Simulation summary

- Ag2CdS2Se2Sn(101) surface [Fmm2], outermost layer S, subsurface CdSn, from the bulk band edges: HSE06 ionization potential 7.33 eV
- monoclinic CsSnCl3 [P21/c], (010) surface, ending in SnCl over Cl, Cl and 2 Cs, from the bulk band edges: HSE06 ionization potential 6.47 eV [observed: CsSnCl3 (Pm-3m): ionisation energy 6.44 eV (film, UPS aligned with DFT DOS)]
- BaMnO6SrW(100) surface [F-43m], outermost layer O, subsurface BaSr, from the bulk band edges: r2SCAN+U ionization potential 3.24 eV
- Ag2Cr2O7(010) surface [P-1], outermost layer a half-occupied layer of O, subsurface O, from the bulk band edges: HSE06 ionization potential 7.78 eV
- tetragonal MoNiO6Sr2(001) surface, outermost layer Sr2O2, subsurface NiMoO4, from the bulk band edges: r2SCAN+U ionization potential 4.40 eV
- Al2Ca3O6(101) surface [I4/mmm], outermost layer AlO, subsurface O, from the bulk band edges: r2SCAN ionization potential 4.72 eV
- BH6Li2N(11-20) surface [R-3], outermost layer H, subsurface 2 H and Li, from the bulk band edges: HSE06 ionization potential 6.59 eV
- AgAs2F12(001) surface [P-1], outermost layer F, subsurface F and AsF, from the bulk band edges: HSE06 (remark: The electron affinity lies outside the usual range, so it may be wrong) ionization potential 11.77 eV
- Li3Sr2NbN4 [Pnnm], (011) surface, ending in Li over Li and N, from the bulk band edges: r2SCAN ionization potential 3.02 eV
- AgCuHgSiS4 [I-4], (101) surface, ending in half a plane of Hg over S, from the bulk band edges: r2SCAN ionization potential 5.34 eV
- FHHgO(100) surface [P212121], outermost layer a half-occupied layer of Hg, subsurface H, from the bulk band edges: HSE06 ionization potential 7.43 eV
- MgCdSn2P4 [I-4], (101) surface, ending in half a plane of P over Cd, P and Sn, from the bulk band edges: HSE06 ionization potential 5.27 eV
- CuO6Sr2W(001) surface [I4/m], outermost layer O, subsurface 2 Sr, from the bulk band edges: HSE06 ionization potential 5.29 eV
- CuGd3O6(1-10) surface [P-1], outermost layer O, subsurface O and O, from the bulk band edges: r2SCAN ionization potential 6.02 eV
- Sr2SiO3Cl2 [I4/m], (101) surface, ending in half a plane of Cl over Sr, OCl, Sr, Cl, O, half a plane of Cl and SrSi, from the bulk band edges: HSE06 ionization potential 8.44 eV
- Sr3WO6 [P21/c], (010) surface, ending in O over O and SrO, from the bulk band edges: HSE06 ionization potential 6.79 eV